Lu₂MgS₄ in I4₁/amd / HSEsol / calculated widest DOS gap near the Fermi level E_F 2.829 eV / calculated E_LUMO − E_HOMO 2.829 eV
HfZrGe2O8 in C2, neutral O vacancy (site 2 of 2), 24-atom cell / HSE06@PBE / calculated widest DOS gap near the Fermi level E_F 4.053 eV / calculated E_LUMO − E_HOMO 4.053 eV
Al₄Ga₃P₇ in R3m, neutral vacant Ga site (Va_{Ga}) (site 2 of 3), 42-atom host supercell / r2SCAN / calculated widest DOS gap near the Fermi level E_F 1.271 eV / calculated E_LUMO − E_HOMO 0.000 eV
α-NaFeO2-type BiKS₂, neutral vacant Bi site (Va_{Bi}), 28-atom host supercell / r2SCAN / calculated widest DOS gap near the Fermi level E_F 1.992 eV / calculated E_LUMO − E_HOMO 0.000 eV; vs experiment: undoped BiKS2 (R-3m): band gap = 1.55 eV (powder, diffuse reflectance)
Ga₇Te₁₀ in R32, neutral vacant Te site (Va_{Te}) (site 3 of 5), 34-atom host supercell / PBE / calculated widest DOS gap near the Fermi level E_F 0.573 eV / calculated E_LUMO − E_HOMO 0.000 eV
F₄IK in Fmmm, substitutional Te on the I site (Te_{I}), 1-in-4 replacement / LDA (remark: doubtful) / calculated widest DOS gap near the Fermi level E_F 0.992 eV
ordered Ga₀.₂₅Al₀.₇₅N in C222, neutral vacant Ga site (Va_{Ga}), biaxially strained by -2.4% in the (110) plane ({100} in cubic notation), cell of 32 atoms / HSEsol / calculated widest DOS gap near the Fermi level E_F 1.563 eV / calculated E_LUMO − E_HOMO 0.669 eV / cell spin magnetic moment 3 Bohr magnetons / maximum atom-resolved spin moment 0.494 Bohr magnetons; vs experiment: Ga0.25Al0.75N (alloy, P63mc): band gap = 5.2 eV (film, doped, 295 K, photoluminescence)
InAlO3 in R3c, neutral In-on-Al antisite, 40-atom cell / LDA / calculated widest DOS gap near the Fermi level E_F 2.340 eV / calculated E_LUMO − E_HOMO 2.340 eV
Sb4Te5Se in P1, neutral Te vacancy (site 1 of 5), 30-atom cell / r²SCAN0 / calculated widest DOS gap near the Fermi level E_F 1.109 eV / calculated E_LUMO − E_HOMO 1.109 eV
ordered Cd₀.₁₂₅Zn₀.₈₇₅S in P3m1 / BLYP+D3(BJ) / calculated widest DOS gap near the Fermi level E_F 1.811 eV / calculated E_LUMO − E_HOMO 1.811 eV
BaBr₆Th in Pmma, neutral interstitial Cu (Cuᵢ), 32-atom host supercell / rVV10 (remark: doubtful: this method may have relaxed the cell to another structure than the given one) / calculated widest DOS gap near the Fermi level E_F 1.846 eV / calculated E_LUMO − E_HOMO 0.000 eV
hexagonal Ge2Sb2Te5 in P-3m1 / r2SCAN / calculated widest DOS gap near the Fermi level E_F 0.365 eV / calculated E_LUMO − E_HOMO 0.365 eV; vs experiment: optical gap = 0.5 eV (hexagonal)
GeSc₄Te₇ in P3̄m1 / PBE / calculated widest DOS gap near the Fermi level E_F 0.518 eV / calculated E_LUMO − E_HOMO 0.518 eV
ordered WS₀.₅Se₁.₅ in P3m1, substitutional Bi on the W site (Bi_{W}) (next to 3 S and 3 Se), 1-in-8 replacement / PBE+D3(BJ) (remark: doubtful: the moment doesn't fit the electron count, so bands are partly filled on this k-mesh) / calculated widest DOS gap near the Fermi level E_F 0.415 eV / calculated E_LUMO − E_HOMO 0.000 eV
Al6PAs5 in P3m1 / PBE / calculated widest DOS gap near the Fermi level E_F 1.392 eV / calculated E_LUMO − E_HOMO 1.392 eV
CO₄Si in P2, neutral vacant O site (Va_{O}) (site 2 of 6), 36-atom host supercell / PBE / calculated widest DOS gap near the Fermi level E_F 5.133 eV / calculated E_LUMO − E_HOMO 5.133 eV
ordered Ga₀.₅Al₀.₅Sb in Cm, neutral Al on the Ga site (Al_{Ga}) (site 1 of 3), 36-atom host supercell / HSE06@PBE / calculated widest DOS gap near the Fermi level E_F 1.090 eV / calculated E_LUMO − E_HOMO 1.090 eV
tetragonal BaO₂, substitutional Sr on the Ba site (Sr_{Ba}), 1-in-8 replacement / PBE0@PBE / calculated widest DOS gap near the Fermi level E_F 4.817 eV / calculated E_LUMO − E_HOMO 4.817 eV
ordered SnS₁.₅Se₀.₅ in P3m1, substitutional Cl on the S site (Cl_{S}) (site 3 of 3), 1-in-12 replacement / PBE+D3(BJ) (remark: doubtful) / calculated widest DOS gap near the Fermi level E_F 0.697 eV
ScTaO4 in C2/c, neutral Ta vacancy, 24-atom cell / r²SCAN+rVV10 / calculated widest DOS gap near the Fermi level E_F 2.466 eV / calculated E_LUMO − E_HOMO 0.000 eV
CrPb2O5 in C2/m, neutral O vacancy (site 3 of 4), 32-atom cell / PBEsol (remark: doubtful: it relaxed to a cell whose proportions differ from the given one's by over 8%) / calculated widest DOS gap near the Fermi level E_F 1.333 eV / calculated E_LUMO − E_HOMO 0.042 eV; vs experiment: CrPb2O5 (C2/m): band gap = 2.4 eV (film, spectral photoconductivity)
Al₃O₆Sc in R3, neutral vacant Al site (Va_{Al}) (site 2 of 3), 40-atom host supercell / HSE06 / calculated widest DOS gap near the Fermi level E_F 5.710 eV / calculated E_LUMO − E_HOMO 0.264 eV / cell spin magnetic moment 3 Bohr magnetons / maximum atom-resolved spin moment 0.531 Bohr magnetons
NaAuF4 in I4/mcm / PBE (remark: doubtful) / calculated widest DOS gap near the Fermi level E_F 2.112 eV
ordered Mg₀.₅Zn₀.₅O in Cm, neutral vacant O site (Va_{O}) (site 5 of 6), 24-atom host supercell / HSE06@PBE / calculated widest DOS gap near the Fermi level E_F 2.905 eV / calculated E_LUMO − E_HOMO 2.905 eV; vs experiment: Mg0.5Zn0.5O (alloy): band gap = 4.5 eV (film, metastable solid solution)
ordered Ge₀.₄Si₀.₆ in Imm2, neutral Ge on the Si site (Ge_{Si}) (site 4 of 6), 30-atom host supercell / HSEsol / calculated widest DOS gap near the Fermi level E_F 0.892 eV / calculated E_LUMO − E_HOMO 0.892 eV
S₂SeTeW₂ in P3m1, substitutional Mo on the W site (Mo_{W}) (next to 3 S and 3 Te), 1-in-8 replacement / LDA / calculated widest DOS gap near the Fermi level E_F 0.543 eV / calculated E_LUMO − E_HOMO 0.543 eV
InAl3AsPSb2 in Pmm2 / PBE / calculated widest DOS gap near the Fermi level E_F 0.466 eV / calculated E_LUMO − E_HOMO 0.466 eV
ordered Ge₀.₅Si₂.₅N₄ in I4̄, neutral vacant Si site (Va_{Si}) (site 2 of 2), 28-atom host supercell / LDA / calculated widest DOS gap near the Fermi level E_F 2.568 eV / calculated E_LUMO − E_HOMO 0.000 eV
AlGaIn₂O₆ in Cm / HSE06@PBE / calculated widest DOS gap near the Fermi level E_F 3.133 eV / calculated E_LUMO − E_HOMO 3.133 eV
H₆Mg₂Os in Fm3̄m / HSE06 / calculated widest DOS gap near the Fermi level E_F 4.643 eV / calculated E_LUMO − E_HOMO 4.643 eV
Al₂N₄ScY in C2, substitutional Zr on the Sc site (Zr_{Sc}) (site 1 of 2), 1-in-4 replacement / PBE / calculated widest DOS gap near the Fermi level E_F 0.837 eV / calculated E_LUMO − E_HOMO 0.000 eV
βII-Li₃O₄V / revTPSS / calculated widest DOS gap near the Fermi level E_F 4.082 eV / calculated E_LUMO − E_HOMO 4.082 eV; vs experiment: optical gap = 3.87 eV (single crystal, UV-visible transmission edge)